DFT results

When intermetallic Dy4Tl5 (P6_3/mcm) is calculated with r2SCAN+rVV10, the average volume per atom is 26.6 Å3/atom.
We ran r2SCANh, of the electrons alone, at long wavelengths on Ga3O3(PO4) (R3m) and found that its refractive index anisotropy (Δn) is 0.013 and its RI is 1.761.
When InGeO3 (P-31m) is calculated with ensemble Monte Carlo (on r2SCAN's valleys corrected by HSE06), the electron ⟨v⟩ over the first 50 nm travelled at F = 100 kV/cm is 1.60 10⁷ cm/s and the electron vd (100 kV/cm) is 1.70 10⁷ cm/s.
When samarium tungsten oxide (Sm6WO12) (R-3) is calculated with r2SCAN with the gap of HSE06, with independent particles, the film k at 193 nm is 0.50 and the n_film(193 nm) is 2.13.
We ran Boltzmann equation in r2SCAN on cadmium manganese telluride (Cd4MnTe5) (I-4) and found that its off-diagonal share of the lattice thermal conductivity at 300 K from r2SCAN Boltzmann transport is 2.06 % and its mean fractional phonon linewidth at T = 300 K from r²SCAN Boltzmann transport calculations is 2.12 %.
We ran Boltzmann equation in r2SCAN on spinel ZnGa2O4 (Fd-3m) (temperature: 300) and found that its κl,avg at T = 300 K (r²SCAN) is 23.8 W m-1 K-1, its r2SCAN BTE phonon thermal conductivity κph in the direction of poorest heat conduction at 300 K is 23.80 W m-1 K-1, its max/min LTC anisotropy at 300 K (DFT-r2SCAN + BTE) is 1.00, its mean fractional phonon linewidth at T = 300 K from r²SCAN Boltzmann transport calculations is 1.54 % and its off-diagonal share of the lattice thermal conductivity at 300 K from r2SCAN Boltzmann transport is 3.28 %. When ZnGa2O4 (Fd-3m) is measured, the thermal conductivity is 22.9 W/(m K) (single crystal, 295 K, 2-omega method).
When G-phase Nb6Co16Ge7 is calculated with Meep, on r2SCAN, the ER of the wire-grid polarizer (WGP) at 365 nm is 31.3 dB and the TM transmittance of the wire-grid polarizer at 365 nm is 66 %.
We ran DD-RSH-CAM with spin-orbit coupling on Mg2GaSbO6 (R3) and found that its calculated band gap Eg is 6.75 eV.